Simulation summary

At the r2SCAN+D3(BJ) level, C14H4Se12 (#4) (remark: doubtful: two programs disagree under rVV10) shows an electron band mass of 3.43 m₀. At the PET-OMat-S (machine-learned potential) level, HfCoNiSi3 (#160) shows a formation enthalpy of -0.51 eV per atom. According to PBEsol, Ni5Cu7 (#65) has a min. optical phonon freq. at Γ (imag. as negative) of 93.99 cm^-1. At the PBEsol level, MgNi4Ga3 (#166) shows a formation enthalpy of -0.40 eV per atom. According to r2SCAN, In7P2As4Sb (#160) (at 2 GPa) has a volume of 27.7 Å^3/atom. At the LDA level, CdHg3Zn4S8 (#156) (remark: doubtful: the gap is so narrow that the bands may be inverted) shows a directionally averaged hole effective mass (harmonic mean) of 0.174 m₀. At the PET-OMat-S (machine-learned potential) level, Mo3GaC2 (P63/mmc) shows a G_Hill of 100.7 GPa, a VRH-averaged elastic modulus E of 258.8 GPa, an elastic constant C11 of 314.1 GPa, an elastic constant C12 of 112.0 GPa, an elastic constant C13 of 162.7 GPa and an elastic constant C33 of 304.1 GPa. At the rev-vdW-DF2 level, β-GaSe (P63/mmc) shows a volume of 25.0 Å^3/atom. Measurements on it find a volume of 24.24 Å³/atom (diffraction). According to r2SCAN+SOC, Ru2IrO6 (#164) has a mean density of states in a window of roughly ±0.2 eV centred on EF of 0.359 states/eV per atom. At the r2SCAN level, GeNi6Ga (#123) shows a density ρ of 9.285 g cm⁻³, an average nearest-neighbour interatomic distance of 2.496 Å, an a-axis length of 3.536 Å, a cell parameter along the c axis of 7.074 Å and a ⟨d⟩ from the Ge site to its 12 NNs of 2.497 Å. According to HSE06, MgLa4Ag2Zn (#166) (-0.5% uniaxial strain parallel to [0001]) has a mean density of states in a window of roughly ±0.2 eV centred on EF of 0.926 states/eV per atom, a strain energy of 0.151 meV/atom and a longitudinal stress in uniaxial tension (+) or compression (−) of -0.347 GPa. According to rSCAN, a 2D slab of molybdenum ditelluride (in-plane εxx = εyy = +3.2%) has a computed band gap of 0.00 eV. At the r2SCAN level, MgCu7S5Se3 (#156) (+0.5% (0001) biaxial strain) shows a mean density of states in a window of roughly ±0.4 eV centred on EF of 0.760 states/eV per atom, a strain energy of 0.237 meV/atom and a half-trace of the in-plane stress tensor (compression negative) of 0.515 GPa. At the GW (G0W0@HSE06) level, nitrogen (#63) (at 3 GPa) shows a computed Eg (direct) of 12.95 eV. Experimentally, N2 (Pa-3) has an optical gap of 8.5 eV (film, 6 K, VUV absorption). According to v2-sregTM, Rb2BaCd2S4 (#12) has an electron band mass of 0.30 m₀. According to PBEsol, Y5ScGa2O2 (Amm2) (+1.5% shear strain between [010] and [100]) has a mean density of states in a window of roughly ±0.2 eV centred on EF of 0.726 states/eV per atom, a strain energy of 0.755 meV/atom and a shear stress τ of 0.814 GPa. According to r2SCAN, BeMg4S5 (#160) has a directionally averaged hole effective mass (harmonic mean) of 0.759 m₀. At the r2SCAN level, BaCu4Se3 (#63) shows an a-axis length of 4.105 Å, a lattice parameter b of 15.09 Å, a cell parameter along the c axis of 10.35 Å, a density ρ of 6.515 g cm⁻³, an average nearest-neighbour interatomic distance of 2.523 Å and a minimum first-shell coordination distance d_min of Cu of 2.384 Å. According to HSEsol, BeTl2GeTe4 (#42) has a computed Eg (direct) of 0.586 eV. According to r2SCAN, Cu2ZnPbS4 (#40) has a formation enthalpy of -0.48 eV per atom. At the SOGGA level, NiB2O4 (C2/c) (spins parallel) shows a maximum local spin moment of 1.587 Bohr magnetons. At the HSE06 level, FeMn2S4 (C2/m) (remark: doubtful: the cell isn't fully relaxed) shows a mean density of states in a window of roughly ±0.2 eV centred on EF of 0.296 states/eV per atom, a spin polarization around the Fermi energy of 100 % and a maximum local spin moment of 4.296 Bohr magnetons. At the HSE06 level, In6AlP2Sb5 (#160) (remark: doubtful: it includes the strain energy of another functional's geometry) shows a formation enthalpy of -0.21 eV per atom. At the LDA level, BaCd3O4 (#65) (remark: doubtful: it includes the strain energy of another functional's geometry) shows a formation enthalpy of -1.56 eV per atom.